Formula & Space group & Case & measured & Theory & Remark & Result \\
\hline
Sn2GeO6 & P21/c & - & - & r2SCAN & - & volumetric mass density 6.79 g cm⁻³; decomposition energy ΔEd (compound minus competing phases) 42 meV/atom; cohesive energy per atom 4.82 eV atom⁻¹ \\
AlPt2Zr & No. 194 & (11-23)-oriented surface & - & PBEsol & - & WF 4.17 eV \\
Hg2O7Ta2 & No. 152 & - & Hg2O7Ta2 (Fd-3m): band gap 1.8 eV (n-type electrode) & HSE06 & - & calculated direct band gap 2.34 eV; calculated band gap with SOC 2.31 eV \\
TiAlSn & P4/nmm & - & - & r2SCAN & - & volumetric mass density 5.53 g cm⁻³; decomposition energy ΔEd (compound minus competing phases) 57 meV/atom; cohesive energy per atom 4.15 eV atom⁻¹; density of states at the Fermi level 0.61 per eV per atom \\
Bi2Ga4O9 & Pbam & - & band gap 2.75 eV (powder) & HSE06 & - & calculated direct band gap 4.22 eV \\
BiInTe2 & No. 227 & - & - & r2SCAN & - & formation energy per atom -0.29 eV atom⁻¹ \\
LaSn & No. 62 & (410)-oriented surface & - & r2SCAN & on (410), next to La & kinetic barrier to dissociative adsorption of N2 gas with the r2SCAN meta-GGA 0.31 eV \\
Ni3Pt13Cu2 & Cmmm & - & - & r2SCAN & - & shear modulus 86 GPa; E 230 GPa \\
beta-LiPb & Pm-3m & - & - & r2SCAN & - & incompressibility 35 GPa \\
GdNbO16Zr6 & No. 1 & - & - & r2SCAN & - & incompressibility 187 GPa \\
GdNaNi12O32Zn6 & No. 1 & - & - & r²SCAN+U & - & volumetric mass density 5.72 g cm⁻³; decomposition energy ΔEd (compound minus competing phases) 96 meV/atom \\
InO48RuSn16Zr6 & No. 162 & - & - & r2SCAN & - & calculated bandgap energy 1.21 eV \\
Cl2La4O4Sb & No. 139 & - & - & r²SCAN+rVV10 & - & shear modulus 37 GPa; E 95 GPa \\
As2S5 & Fdd2 & - & - & r²SCAN+rVV10 & - & volume 27.5 Å^3/atom \\
Ti2NbAu2B4 & P-3 & - & - & r²SCAN, Reuss's bound at 300 K & - & BR (300 K, r2SCAN) 188.4 GPa \\
CuErO6Y2 & No. 2 & (1-10)-oriented surface & - & r2SCAN & 4f levels left out & ionization energy 6.13 eV \\
Al2CaMgN6Si2 & No. 7 & - & - & r2SCAN & - & shear modulus 108 GPa; E 273 GPa \\
In2O4Sn & No. 227 & - & - & r2SCAN & - & net spin moment 0.00 μB per atom \\
Ti2WNi & Fm-3m & (311) surface, no spin & - & r2SCAN & - & E_surf 2.64 J m-2 \\
K2PtC2 & P-3m1 & (11-20) surface & - & r2SCAN & - & E_surf 0.41 J m-2 \\
Ca9Sb2Te6 & P-31m & - & - & r²SCAN+rVV10 & - & volumetric mass density 3.89 g cm⁻³; decomposition energy ΔEd (compound minus competing phases) 90 meV/atom; cohesive energy per atom 4.02 eV atom⁻¹ \\
InOTe2Ti2 & No. 123 & - & - & r2SCAN & - & maximum atomic magnetic moment μ_max 0.65 Bohr magnetons; saturation magnetic polarisation Js 0.00 T; magnitude of the spin polarization at the Fermi level 0.00 %; FM stabilisation energy against the most favourable competing order -50 meV per magnetic atom \\
NaPtIr2Te6 & P-31m & - & - & r²SCAN+rVV10 & - & shear modulus 23 GPa; E 57 GPa \\
AlN4PZn2 & No. 82 & - & - & r2SCAN & - & formation energy per atom -0.85 eV atom⁻¹ \\
GeSr4Zn2 & No. 62 & (101)-oriented surface & - & r2SCAN & on the first side of (101), N next to Sr, H to Ge and Sr & r2SCAN activation energy for dissociation of adsorbed NH3 0.57 eV; r2SCAN transition-state energy for NH3 dissociation -0.22 eV; adsorption energy ΔE_ads of NH3 dissociated into neighboring fragments, calculated with r2SCAN -1.54 eV \\
Cu2LaO4 & No. 15 & (111)-oriented surface & - & r²SCAN+U+rVV10 & - & E_surf 1.32 J m-2 \\
Ga2Se4Sr & No. 66 & - & - & r²SCAN+rVV10 & - & net spin moment 0.00 μB per atom \\
BaMg4Si2 & No. 136 & (211)-oriented surface & - & r2SCAN & - & WF 3.35 eV \\
S2SeY2 & No. 71 & - & - & HSE06 & - & calculated bandgap energy 2.68 eV \\
Ge3Ni4Si & No. 11 & (103)-oriented surface, NSP calculation & - & r2SCAN & - & WF 4.76 eV \\
CFeO6SeTl & No. 146 & - & - & r²SCAN+U+rVV10 & - & formation energy per atom -1.27 eV atom⁻¹ \\
tetragonal scheelite BiO4V & - & - & - & HSE06 & - & calculated direct band gap 3.37 eV \\